Simulation summary

When NaPb2BiCl8 (P2/m) is calculated with HSE06, the computed least direct gap is 4.10 eV, the computed band gap with spin-orbit coupling is 2.79 eV and the computed least direct gap with spin-orbit coupling is 3.06 eV.
We ran HSE06 on Ba3W2O9 (R-3m) and found that its computed least direct gap is 4.16 eV, its computed band gap with spin-orbit coupling is 4.08 eV and its computed least direct gap with spin-orbit coupling is 4.08 eV.
When Li2TlCeBr6 (R3) is calculated with HSE06, the computed least direct gap is 4.38 eV.
We ran HSE06 on Tl2MnF6 (Fm-3m) and found that its computed least direct gap is 3.81 eV and its computed band gap with spin-orbit coupling is 3.77 eV.
We ran GW (G0W0 from r2SCAN) on CaB2C2 (I4/mcm) and found that its computed least direct gap is 1.62 eV, its quasiparticle weight at valence top is 0.75 and its quasiparticle weight at conduction bottom is 0.77.
When C3H19NNa2O12P2 (P-1) is calculated with HSE06, the computed least direct gap is 6.28 eV and the computed band gap with spin-orbit coupling is 6.24 eV.
We ran HSE06 on ZnBeS2 (Cm) and found that its computed least direct gap is 4.52 eV and its computed band gap with spin-orbit coupling is 4.47 eV.
When Y3ScSe6 (R-3) is calculated with HSE06, the computed least direct gap is 2.98 eV, the computed band gap with spin-orbit coupling is 2.80 eV and the computed least direct gap with spin-orbit coupling is 2.85 eV.
We ran GW (G0W0 from r2SCAN) on ZrGeO4 (I41/a) and found that its computed least direct gap is 6.48 eV, its quasiparticle weight at valence top is 0.78, its quasiparticle weight at conduction bottom is 0.82, its computed band gap with spin-orbit coupling is 6.33 eV and its computed least direct gap with spin-orbit coupling is 6.48 eV.
We ran HSE06 on Bi6ZnO7(PO4)2 (C2) and found that its computed least direct gap is 4.06 eV, its computed band gap with spin-orbit coupling is 3.66 eV and its computed least direct gap with spin-orbit coupling is 3.68 eV.
We ran HSE06 on C14H18O3 (P21) and found that its computed least direct gap is 4.37 eV and its computed band gap with spin-orbit coupling is 4.37 eV.
We ran HSE06 on (HBr)2(Se2Br2) (P1) and found that its computed least direct gap is 2.21 eV and its computed band gap with spin-orbit coupling is 2.10 eV.
When PrPdI (P-3m1) is calculated with r2SCAN+rVV10 (remark: 4f levels left out), the computed least direct gap is 0.77 eV, the computed band gap with spin-orbit coupling is 0.55 eV and the computed least direct gap with spin-orbit coupling is 0.77 eV.
We ran HSE06 on Cs4PbO4 (P21/c) and found that its computed least direct gap is 3.27 eV, its computed band gap with spin-orbit coupling is 3.28 eV and its computed least direct gap with spin-orbit coupling is 3.28 eV.
We ran HSE06 on C12H6O3 (C2/c) and found that its computed least direct gap is 3.93 eV and its computed band gap with spin-orbit coupling is 3.93 eV.
When SrFeF5 (P21/c) is calculated with HSE06, the computed least direct gap is 5.30 eV.
We ran HSE06 on Ba2PdBr6 (P21/c) and found that its computed least direct gap is 2.33 eV and its computed band gap with spin-orbit coupling is 2.30 eV.
When ordered Hg0.2Cd0.8Se (R3m) is calculated with HSE06, the computed least direct gap is 0.97 eV, the computed band gap with spin-orbit coupling is 0.85 eV and the computed least direct gap with spin-orbit coupling is 0.85 eV.
When Fr5RbF6 (C2/m) is calculated with HSE06, the computed least direct gap is 6.38 eV, the computed band gap with spin-orbit coupling is 6.12 eV and the computed least direct gap with spin-orbit coupling is 6.24 eV.
We ran HSE06 on SnSeS (Pmn21) and found that its computed least direct gap is 1.44 eV, its computed band gap with spin-orbit coupling is 1.30 eV and its computed least direct gap with spin-orbit coupling is 1.42 eV. In experiments on SnSeS (alloy, P-3m1), the band gap is 1.59 eV (nanostructure, diffuse reflectance).
When Tl2USnSe4 (P2/m) is calculated with HSE06, the computed least direct gap is 1.26 eV.
When stannic pyrophosphate (P-1) is calculated with HSE06, the computed least direct gap is 6.41 eV, the computed band gap with spin-orbit coupling is 6.27 eV and the computed least direct gap with spin-orbit coupling is 6.41 eV.
We ran HSE06 on Hg2Cd2ZnSe5 (I-4m2) and found that its computed least direct gap is 0.78 eV, its computed band gap with spin-orbit coupling is 0.66 eV and its computed least direct gap with spin-orbit coupling is 0.66 eV.
When Mn3Cr3Sn2O16 (Cm) is calculated with HSE06, the computed least direct gap is 2.12 eV and the computed band gap with spin-orbit coupling is 2.12 eV.